Computed values

MS2 run on LiScRhP [F-43m] finished: E_form = -0.8 eV atom⁻¹
r2SCAN+SOC run on tetragonal ZrTi2CuN [P4/mmm] finished: E_form = -0.9 eV atom⁻¹
BEEF-vdW run on monoclinic Ti3WAl4 [C2] finished: E_form = -0.2 eV atom⁻¹
mBEEF run on MgCd7Te8 [P3m1] (remark: doubtful: it includes the strain energy of another functional's geometry) finished: E_form = -0.6 eV atom⁻¹
DFT-HSE06 run on famatinite Cu3SbS4 (remark: doubtful: it includes the strain energy of another functional's geometry) finished: E_form = -0.3 eV atom⁻¹; vs experimental value: formation enthalpy -0.321 eV/atom (powder, 298 K, EMF)
BLYP run on orthorhombic Zr3NbC4 [Cmmm] finished: E_form = -0.9 eV atom⁻¹
PET-MAD-S 1.6 (machine-learned potential) run on tetragonal BaMg2Sb2 [I4/mmm] finished: E_form = -1.0 eV atom⁻¹
TPSS run on tetragonal Zr3MoPt2 [P4/mmm] (remark: doubtful: it includes the strain energy of another functional's geometry) finished: E_form = -0.7 eV atom⁻¹
r2SCAN+rVV10 run on monoclinic PbSi4O9 [C2] finished: E_form = -2.8 eV atom⁻¹
DFT-r2SCAN run on CsRb3K2Tl2Te4 [Pm] finished: E_form = -1.0 eV atom⁻¹
PBEsol+D3(BJ) run on InGa3P4 [R3m] (remark: doubtful: it includes the strain energy of another functional's geometry) finished: E_form = -0.3 eV atom⁻¹
DFT-PBEsol run on Li2Bi2O2SSe [P4mm] (remark: doubtful: it includes the strain energy of another functional's geometry) finished: E_form = -1.1 eV atom⁻¹
PBEsol+D3 run on Cu2HgIn2S5 [Cm] finished: E_form = -0.6 eV atom⁻¹
SevenNet-l3i5 (machine-learned potential) run on tetragonal MgTi2Au3 [P4/mmm] (remark: doubtful: it relaxed to a cell whose proportions differ from the given one's by over 8%) finished: E_form = -0.5 eV atom⁻¹
DFT-HSE06 run on AgAl [Pmma] (remark: doubtful: it includes the strain energy of another functional's geometry) finished: E_form = 0.0 eV atom⁻¹
TM run on tetragonal WRh2Al [P4/mmm] finished: E_form = -0.6 eV atom⁻¹
DFT-PBEsol run on TaRhCo4 [F-43m] finished: E_form = -0.2 eV atom⁻¹
PET-OMat-S (machine-learned potential) run on trigonal BaNi2As2 [P-3m1] finished: E_form = -0.5 eV atom⁻¹
DFT-PBEsol run on triclinic Au2In5Sn3 [P1] finished: E_form = -0.1 eV atom⁻¹
SevenNet-l3i5 (machine-learned potential) run on hexagonal MgNiP [P63/mmc] finished: E_form = -0.6 eV atom⁻¹
DFT-HSE06 run on Y4As3S [Cmmm] finished: E_form = -2.0 eV atom⁻¹
DFT-r2SCAN run on monoclinic AlTaSe4 [P2/c] finished: E_form = -0.8 eV atom⁻¹
DFT-PBEsol run on FrBaF3 [R3c] finished: E_form = -3.3 eV atom⁻¹
LAK run on tetragonal BSi2As [I-42d] (remark: doubtful: it includes the strain energy of another functional's geometry) finished: E_form = 0.0 eV atom⁻¹